barium bismuth oxide (BaBi₂O₆) in P-31m, keeping the SrBi₂O₆ lattice by mBJ → calculated energy gap 2.74 eV [expt.: unstrained BaBi2O6 (P-31m): optical gap = 2.6 eV (diffuse reflectance)]
ZnTe in F-43m by SCAN → calculated energy gap 1.56 eV [expt.: band gap = 2.25 eV (zinc blende)]
yttrium indium copper telluride (YInCu₂Te₄) in P2/m by GW (G0W0 from r²SCAN) → calculated energy gap 0.24 eV
calcium tin lead sulfide (CaSn₃PbS₅) in Imm2 by HISS → calculated energy gap 0.63 eV
Si2CGe in P63mc, -2.25% biaxial strain in the (0001) plane, other dimensions held by GGA-PBEsol → calculated energy gap 0.00 eV
SbPO₂F₆ in P-1 by PBEsol+D3(BJ) → calculated energy gap 4.73 eV
calcium tantalum oxide (Ca₂TaO₄) in I4/mmm, under 2 GPa pressure by LDA → calculated energy gap 0.00 eV
Nowotny–Juza lithium zinc arsenide, under 4.5 GPa pressure by TASK → calculated energy gap 1.90 eV [expt.: LiZnAs (F-43m) at ambient pressure: band gap = 1.51 eV (300 K, optical absorption edge)]